Simulation summary

formula & symmetry & experimental value & theory & result \\
\hline
Ga3In5Tl3AuCs8 & P6_3, No. 173 & - & r²SCAN+rVV10 & theoretical direct band gap 0.82 eV \\
GeSi2O2 & P222_1, No. 17 & - & r²SCAN & theoretical direct band gap 0.52 eV \\
Nb3LaSr3O12 & R3, No. 146 & - & r²SCANh & theoretical direct band gap 4.72 eV; density ρ 5.75 g/cm³; energy relative to the most stable decomposition products 5 meV per atom \\
Ca5Si6O17·6H2O & Cm, No. 8 & - & HSE & theoretical direct band gap 6.42 eV \\
BaZr(BO3)2 & R-3 & - & HSE & theoretical direct band gap 6.06 eV \\
NaBC2O6 & I-42d, No. 122 & - & HSE & theoretical direct band gap 6.87 eV; density ρ 2.12 g/cm³; energy relative to the most stable decomposition products 59 meV per atom \\
Mn2MoO6 & P2/c & - & r²SCAN+U & theoretical direct band gap 1.75 eV \\
Mn2Mg3Ge2Te7 & P3m1, No. 156 & - & HSE & theoretical direct band gap 1.73 eV \\
BeFeS4C4N4 & P2/m, No. 10 & - & HSE & theoretical direct band gap 3.21 eV \\
orthorhombic TiLa2O5 & - & - & r²SCAN+U & theoretical direct band gap 4.17 eV \\
PdGeTeO6 & P312, No. 149 & - & HSE & theoretical direct band gap 3.45 eV \\
LiAl2SiB6O16H3 & Cm, No. 8 & - & HSE & theoretical direct band gap 7.73 eV \\
LiAl3B6O16H4 & R3m, No. 160 & - & HSE & theoretical direct band gap 8.83 eV \\
Au3Ag12Te6SBr & R3, No. 146 & - & r²SCAN+rVV10 & theoretical direct band gap 0.49 eV \\
HfPdBi2O6 & P2_1/c, No. 14 & - & r²SCAN+rVV10 & theoretical direct band gap 1.32 eV \\
SnSrN2 & R-3m, No. 166 & - & r²SCAN+rVV10 & theoretical direct band gap 1.56 eV \\
SnCaN2 & I-42d, No. 122 & SnCaN2 (R-3m): band gap = 2.3 eV (UV-vis diffuse reflectance) & HSE & theoretical direct band gap 2.31 eV \\
GeTcO4 & P2_1/c, No. 14 & - & HSE & theoretical direct band gap 2.55 eV \\
MoMgN2 & R3m, No. 160 & - & HSE & theoretical direct band gap 2.50 eV \\
SbO5As & C2/c, No. 15 & - & HSE & theoretical direct band gap 4.00 eV \\
SbO2 & Pna21 & band gap = 3.26 eV (powder, UV-vis absorption at room temperature) & r²SCAN & theoretical direct band gap 2.64 eV \\
Ag(BF4)F & P4/n & - & HSE & theoretical direct band gap 2.90 eV \\
RuCrBaH6 & Cc, No. 9 & - & r²SCANh & theoretical direct band gap 1.86 eV; density ρ 4.79 g/cm³; energy relative to the most stable decomposition products -5 meV per atom \\
Zr2InCd2Na5O10 & C2, No. 5 & - & HSE & theoretical direct band gap 4.03 eV; density ρ 5.22 g/cm³; energy relative to the most stable decomposition products 32 meV per atom \\